Calculated properties

Al3NdNiPd (P63/mmc), (0001)-plane biaxial strain: -1%; SevenNet-0 (machine-learned potential); average volume per atom: 17 Å^3/atom
Br6Pb2Zn (I4/mmm); r2SCAN+rVV10; average volume per atom: 28 Å^3/atom
AsGa, external pressure of 4 GPa; GFN1-xTB (tight binding); average volume per atom: 23 Å^3/atom; vs measured: AsGa (F-43m) at ambient pressure: volume 22.59 Å³/atom (diffraction)
ordered Ge0.75Si0.25O2 (R-3); PET-OMat-S+D3(BJ) (machine-learned potential); average volume per atom: 8 Å^3/atom